Computed values

| Compound | Symmetry | Case | Theory | Remark | Mean atomic volume [Å3/atom] | expt. |
|---|---|---|---|---|---|---|
| Mg2SrTeO6 | R-3, no. 148 | external pressure of 10 GPa | r2SCAN meta-GGA | - | 12 | - |
| ScAgSiSn | Pmmm | - | PET-OMat-S (machine-learned potential) | - | 19 | - |
| YTeF | C2/m | - | GGA-PBEsol | - | 24 | - |
| Pt3Al | Pm-3m | -0.8% biaxial strain in the (110) plane | GGA-PBEsol | - | 14 | - |
| Ga2AlZr6C3 | C2/m, no. 12 | - | HSE06 hybrid DFT | - | 17 | - |
| PtMo2HfS8 | C2/m, no. 12 | - | GGA-PBEsol | - | 19 | - |
| Pb5Sb2OTe | P4/mmm, no. 123 | - | r2SCAN+rVV10 | - | 30 | - |
| W2Nb2C3 | Imm2, no. 44 | - | r2SCAN meta-GGA | - | 12 | - |
| Pt2Se3Te | P3m1, no. 156 | - | rVV10 | - | 23 | - |
| HgMn2Mg3S6 | P3m1, no. 156 | - | B3PW91 | not the ground state | 23 | - |
| SrP | C2/m, no. 12 | - | PET-OMAD-S (machine-learned potential) | - | 30 | SrP (P-62m): volume = 28.14 Å³/atom (diffraction) |
| Sn2TiS5Se | P3m1, no. 156 | - | MACE-MPA-0+D3(BJ) (machine-learned potential) | - | 22 | - |
| tetranickel nitride | Pm-3m, no. 221 | - | GGA-PBEsol | - | 10 | - |
| CaBaLi2Sb2 | P-3m1, no. 164 | - | GGA-PBEsol | - | 27 | - |
| SnMo6Ge | Pm-3, no. 200 | - | rMS-RPBEl | - | 16 | - |
| Zr3SSe5 | P3m1 | at 4 GPa | GFN1-xTB (tight binding) | doubtful: it relaxed to a cell whose proportions differ from the given one's by over 8% | 22 | - |